DFT results

Mg2NF (space group I41/amd)
functional: r2SCAN+D3
magnetic moment: 0.0 μB/atom

NiGe2Se4 (space group P2/m)
functional: r2SCAN+rVV10
magnetic moment: 0.0 μB/atom

Mo₂BaN₄ (space group Pmn2₁)
functional: r2SCAN
magnetic moment: 0.0 μB/atom

Hf2SbN2 (space group P-3m1)
functional: r2SCAN
magnetic moment: 0.0 μB/atom

Rh₆YSi₄ (space group P6̄m2)
functional: r2SCAN
magnetic moment: 0.0 μB/atom

Ru₃ScC (space group Pm3̄m)
functional: r2SCAN
magnetic moment: 0.0 μB/atom

PbGe₂O₅ (space group C2/c)
functional: r2SCAN
magnetic moment: 0.0 μB/atom

Y2Rh3Zn14 (space group R-3m)
functional: r2SCAN
magnetic moment: 0.0 μB/atom

AuBO3 (space group C2/m)
functional: r2SCAN
magnetic moment: 0.0 μB/atom

CaBAsO₅ (space group P3₁)
functional: r2SCAN
magnetic moment: 0.0 μB/atom

half-Heusler AuLiSb
functional: r2SCAN
magnetic moment: 0.0 μB/atom

spinel CdIn2Se4 (space group Fd-3m)
functional: r2SCAN
magnetic moment: 0.0 μB/atom

InMnNi₂ (space group Fm3̄m)
functional: r2SCAN
magnetic moment: 1.2 μB/atom
experiment: saturation moment per atom 1.1 μB (powder, ground-state spontaneous magnetisation)

tantalum oxyphosphate (space group Imm2)
functional: r2SCAN
magnetic moment: 0.0 μB/atom

Li3PO2S2 (space group P21/c)
functional: r2SCAN+rVV10
magnetic moment: 0.0 μB/atom

Sn₂CaAs₂ (space group R3̄m)
functional: r2SCAN+rVV10
magnetic moment: 0.0 μB/atom

Pt₃SrAs (space group P4mm)
functional: r2SCAN
magnetic moment: 0.0 μB/atom

TaPbS₂ (space group P6₃/mmc)
functional: r2SCAN+rVV10
magnetic moment: 0.0 μB/atom

Tl2ZnF4 (space group I4/mmm)
functional: r2SCAN
magnetic moment: 0.0 μB/atom

Au₃SrGe (space group P4/nmm)
functional: r2SCAN
magnetic moment: 0.0 μB/atom

K2TaSbO6 (space group P23)
functional: r2SCAN
magnetic moment: 0.0 μB/atom

Pt₂Ti (space group Immm)
functional: r2SCAN
magnetic moment: 0.0 μB/atom

MgSc2S4 (space group Fd-3m)
functional: r2SCAN
magnetic moment: 0.0 μB/atom

Ti₄BaS₈ (space group R3̄m)
functional: r2SCAN
remark: the magnetic order is undecided
magnetic moment: 0.0 μB/atom